According to r2SCAN+rVV10, Tl5SmTe4 [P-1] has an E_form of -0.67 eV/atom.

According to PBE, Heusler Rh₂CuSn has an E_form of -0.33 eV/atom.

At the r2SCAN level, MnNi3N [P4/mmm] shows an E_form of -0.13 eV/atom.

According to r2SCAN+U+rVV10, Ba2Mn(HPO4)2(H2PO4)2 [P21/c] has an E_form of -2.29 eV/atom.

According to r2SCAN0, Mg2BeF6 [P312] has an E_form of -3.69 eV/atom.

According to r2SCAN, o-YMO has an E_form of -3.03 eV/atom.

At the r2SCAN level, LaIr₃B₂ [P6/mmm] (spin-unpolarized) shows an E_form of -0.71 eV/atom.

According to r2SCAN+rVV10, bismuth sulfide iodide [F4̄3m] has an E_form of -0.46 eV/atom. Experiment gives BiSI (Pnma) a formation enthalpy of -121.7 kJ/mol (powder, 298 K, EMF of concentration cells).

At the r2SCAN level, MoFe₂B₄ [Immm] shows an E_form of -0.32 eV/atom.

According to PBE, Pt2Mo-type VNi2 [Immm] has an E_form of -0.25 eV/atom.

At the r2SCAN+D4 level, SiNH2Cl6 [P1] shows an E_form of -0.82 eV/atom.

According to r2SCANh, Pb₂TiSnO₆ [P4mm] has an E_form of -2.05 eV/atom.